TiVO4 (space group Cmmm), (100) surface plane, thickness t = 6.5 Å by PBE -> mean distance to the nearest neighbour 1.837 Å, distance between the film's outermost nuclei 6.100 Å, shortest distance between two atoms 1.741 Å
SbGaSe2Te (space group Cm), two-dimensional (2D) nanosheet, 2-layer stack by PBE+D3(BJ) (remark: doubtful) -> work function 4.5 eV
CsRbSnCl6 (space group F-43m) by PBEsol -> mean electron effective mass 0.51 electron masses
Pt3Al (space group I4/mcm), (101) surface plane, thickness t = 8.9 Å by PBEsol -> surface energy 2.0 J/m²
Cu3NiZn4 (space group I4/mmm) by PBEsol -> formation energy -0.1 eV per atom
ferroelectric LiTaO3 (space group R3c) by MACE-MPA-0+D3(BJ) (machine-learned potential) -> elastic constant C44 96.33 GPa, Poisson's ratio (Hill average) 0.216, longitudinal speed of sound in a polycrystal 5.782 km/s, transverse speed of sound in a polycrystal 3.478 km/s, elastic Debye temperature 521.8 K [expt.: C44 94 GPa (trigonal, single crystal, constant electric field), Poisson's ratio 0.207 (trigonal, 298 K, Hill average of measured adiabatic single-crystal elastic constants), longitudinal speed of sound 6.19 km/s (acoustic velocity for backward Brillouin scattering), transverse speed of sound 3.6 km/s, Debye temperature 504 K (single crystal, from elastic constants, tantalum-rich crystal, from measured elastic constants)]
InGaTe2 (space group R-3m), Sn-on-Ga substitution (SnGa), 1 out of 7 by r2SCAN -> lattice constant a 4.332 Å, lattice constant c 20.94 Å, mean distance from the doped site to its 6 nearest neighbours 3.093 Å, change in volume per atom 2.000 %
BaCaSn2O6 (space group Fm-3m) by HSE06@PBE -> calculated band gap 2.5 eV
Fe3Pt, slab model of the (111) surface, around 11 angstroms thick, outermost iron swapped out for ruthenium by revPBE -> net magnetic moment 1.2 μB per atom
K2NaSbS4 (space group I-42m) by PBE+D4 -> mean electron effective mass 0.94 electron masses
Pd2BiSb (space group P-6m2), (11-20) surface plane, thickness t = 8.4 Å by PBE -> mean distance to the nearest neighbour 2.722 Å, distance between the film's outermost nuclei 6.445 Å, shortest distance between two atoms 2.657 Å
BiSbSeTe2 (space group Cm), Cl-on-Se substitution (ClSe) (3-fold site), 1 out of 6 by PBEsol+D3(BJ) -> calculated gap between filled and empty levels 0.000 eV
WMoSe4 (space group C2/m), two-dimensional (2D) nanosheet, 2-layer stack by PBE+D3(BJ) -> mean distance to the nearest neighbour 2.531 Å, height between the outermost atoms 9.751 Å, mean spacing of the layers 6.391 Å
WMoSSe3 (space group Cm), two-dimensional (2D) nanosheet, 1-layer-thick film by r2SCAN+D3(BJ) (remark: doubtful) -> electron affinity 3.8 eV
InGaS2, two-dimensional (2D) nanosheet by PBE -> lattice constant a 3.769 Å, height between the outermost atoms 4.946 Å
Ru2Rh (space group C2/c), (001) surface plane, thickness t = 6.4 Å by PBEsol -> density of states within about 0.2 eV of the Fermi level 1.436 states/eV per atom
B3 ZnO, (110) surface plane, thickness t = 9.8 Å by MACE-MPA-0+D3(BJ) (machine-learned potential) -> surface energy 1.3 J/m²
Li4SrN2 (space group I4_1/amd), (110) surface plane, thickness t = 5.4 Å by PBEsol -> mean distance to the nearest neighbour 1.969 Å, distance between the film's outermost nuclei 5.257 Å, shortest distance between two atoms 1.815 Å
1T-PtSe2 (space group P-3m1), sheet, 4 layers by PBEsol (remark: doubtful) -> density of states within about 0.2 eV of the Fermi level 0.208 states/eV per atom
MoMn (space group Cmmm), (100) surface plane, thickness t = 6.2 Å by PET-OMat-S (machine-learned potential) -> surface energy 2.7 J/m²
Fe3Ni (space group Fm-3m) by PBEsol -> net magnetic moment 2.1 μB per atom
MgZnO2 (space group P3m1), Al-on-Zn substitution (AlZn) (site 2 of 2), 1 out of 8 by PBEsol -> substitution energy -2.5 eV
GeBi2Te4 (space group R-3m), sheet, 1 layer by LDA -> electron affinity 4.3 eV
TiSnSe4 (space group P2/m), sheet, 2 layers by PBE -> work function 5.6 eV
inverse perovskite Ba3PbO by PBE+D3(BJ) -> calculated band gap 0.0 eV
NbRu2Ir (space group P4/mmm), neutral Ir vacancy (VIr), 32-atom supercell by PBEsol -> density of states within about 0.4 eV of the Fermi level 0.934 states/eV per atom
face-centered cubic Ni by rSCAN -> density of states within about 0.4 eV of the Fermi level 1.217 states/eV per atom, spin polarisation near the Fermi level -77.12 %, largest spin moment on one atom 0.711 μB [expt.: ordered moment 0.62 μB (for Ni, neutron scattering)]
CdMgTe2 (space group P3m1), (11-20) surface plane, thickness t = 6.9 Å by r2SCAN -> electron affinity 3.2 eV
Ga2AlN3 (space group P63mc), neutral N vacancy (next to 3 Al and 1 Ga), 48-atom cell by r2SCAN (remark: doubtful: the moment doesn't fit the electron count, so bands are partly filled on this k-mesh) -> net spin moment of the cell 0.532 μB, largest spin moment on one atom 0.014 μB
LuCu4Al8 (space group Immm), neutral Lu on the Cu site (LuCu), pure-element reservoirs, 26-atom supercell by MACE-MPA-0 (machine-learned potential) -> formation energy 2.1 eV
CaHF (space group F-43m) by PBE -> formation energy -2.2 eV per atom
HfSnS2Se2 (space group P2/m), neutral Se interstitial, 24-atom cell, from the pure elements by LDA (remark: doubtful: it includes the strain energy of another functional's geometry) -> formation energy 0.9 eV